Ag2CdSiS4 (I-42m) by r2SCAN meta-GGA → calculated band gap 1.41 eV; vs observed: Ag2CdSiS4 (Pmn21): band gap = 2.56 eV (powder, diffuse reflectance)
zinc-blende GaP (F-43m) by HSE06 hybrid DFT → calculated band gap 2.26 eV; vs observed: band gap = 2.25 eV (zincblende, 300 K)
CaFe2O4 (Pnma) by r2SCAN meta-GGA → calculated band gap 1.06 eV; vs observed: band gap = 1.9 eV (p-type)
Zn2GeS4 (I-4) by HSEsol → calculated band gap 3.11 eV